DFT results

Formula	Symmetry	Case	Functional	Result	measured
HgGaCl4	P-1	-	r2SCAN+D3(BJ)	minimum optical phonon frequency ω$_{min}$ at the Γ point (imaginary modes negative) 27.90 cm^-1	-
rhombohedral Pt1 Te1	R-3m, no. 166	-1.2% uniaxial deformation along [1-100]	rVV10	cell volume per atom 24 Å^3/atom	unstrained Pt1 Te1 (R-3m): volume = 22.65 Å³/atom (diffraction)
hexagonal dinickel silicide	P-62m, no. 189	-	PBEsol	density of states within about 0.2 eV of the Fermi energy 0.343 states/eV per atom	-
Sc8Te7S5	C2	on the lattice of Sc8Se7S5	PBEsol	density of states within about 0.4 eV of the Fermi energy 0.171 states/eV per atom	-
kotulskite (palladium monotelluride)	-	biaxially strained by -2.4% in the (10-10) plane	PBEsol	electrical resistivity at 300 K 22 micro-ohm cm	unstrained PdTe (NiAs-type hexagonal, P63/mmc): resistivity = 61.7 μΩ cm (single crystal, 300 K, four-probe resistivity)
tetragonal In1 Ni6 W1	P4/mmm, no. 123	-	PBEsol	bulk modulus B 214 GPa	-
cubic aluminum phosphide	-	biaxially strained by -0.5% in the (110) plane	SevenNet-0 (machine-learned potential)	cell volume per atom 21 Å^3/atom	-
rutile tin dioxide	P4$_{2}$/mnm, no. 136	biaxially strained by -0.75% in the (100) plane	OFR2	cell volume per atom 12 Å^3/atom	unstrained SnO2 (P42/mnm): volume = 11.92 Å³/atom (diffraction)
hexagonal N1 W3	P6$_{3}$22, no. 182	-	TM	density of states within about 0.2 eV of the Fermi energy 0.509 states/eV per atom	-
Li2Al2TeSe3	C2	-	SCAN	cell volume per atom 25 Å^3/atom	-
chalcopyrite AgGaS2	I-42d	+2.4% uniaxial strain along [110]	MACE-MPA-0 (machine-learned potential)	minimum optical phonon frequency ω$_{min}$ at the Γ point (imaginary modes negative) 41.22 cm^-1	-
monoclinic In3 Sr2 Zn1	Cm, no. 8	-	r2SCAN	ΔH$_{f}$ -0.5 eV atom⁻¹	-